| Crystal | Symmetry | Case | Functional | Result | experiment |
|---|---|---|---|---|---|
| intermetallic LaIrPd | Imma, #74 | biaxially strained by +4.5% in the (001) plane | HSE | density of states within about 0.2 eV of the Fermi level 0.453 states/eV per atom; energy relative to the unstrained cell 25.80 meV/atom; mean in-plane stress, positive in tension 4.439 GPa | - |
| Sn2Ge3SSe4 | R3m | +2.4% biaxial strain in the (10-10) plane | MACE-MPA-0 (machine-learned potential) | energy relative to the unstrained cell 3.359 meV/atom; mean in-plane stress, positive in tension 0.887 GPa | - |
| PtLi7 | Fm-3m | +2% biaxial strain in the (001) plane | LDA (VWN) | calculated band gap 0.0 eV | - |
| RbFeO6I | P312, #149 | at 5 gigapascals | M08-SO | calculated band gap 6.2 eV | - |
| MnAl2 | P4/mmm | - | optPBE-vdW | bulk modulus 98 GPa | - |
| UFe2Si2 (uranium iron silicide) | I4/mmm, #139 | biaxially strained by +1.5% in the (001) plane | TM | density of states within about 0.2 eV of the Fermi level 0.758 states/eV per atom; spin polarisation near the Fermi level 35.15 %; largest spin moment on one atom 1.665 μB | - |
| Sc2AgCu2 | I4/mmm | - | r²SCAN+rVV10 | volume 17 Å³ per atom | - |
| intermetallic NpSn3 | P4/mmm, #123 | (100) in-plane biaxial strain of +1.5%, no out-of-plane cell relaxation | r²SCAN | density of states within about 0.4 eV of the Fermi level 0.693 states/eV per atom; largest spin moment on one atom 3.939 μB | unstrained NpSn3 (AuCu3 type, Pm-3m): ordered moment = 0.3 μB (for Np, Mössbauer resonance) |
| γ-trititanium pentoxide | - | uniaxial strain ε = -1.2% along [100] | r²SCAN | volume 11 Å³ per atom | unstrained Ti3O5 (C2/c): volume = 10.68 Å³/atom (300 K, diffraction) |
| RhSbS | Pmn21 | -1.5% uniaxial strain along [100] | r²SCAN | longest distance from Sb to its first shell of neighbours 2.560 Å; mean transverse strain 0.457 % | - |
| intermetallic Co2Al3 | P-3m1, #164 | in the Co2Ga3 lattice | r²SCAN | calculated band gap 0.0 eV | - |
| SnF3Br | Pmmn, #59 | - | PET-MAD-S 1.6+D3(BJ) (machine-learned potential) | volume 20 Å³ per atom | - |